We ran LDA on PbSnO2 (space group Cmc21, #36) and found that its volume is 16.9 A^3/atom.

We ran LDA on ordered K1.5Na0.5CrO4 (space group P-3m1, #164) and found that its volume is 14.5 A^3/atom. Measurements on it find a volume of 15.96 Å³/atom (diffraction).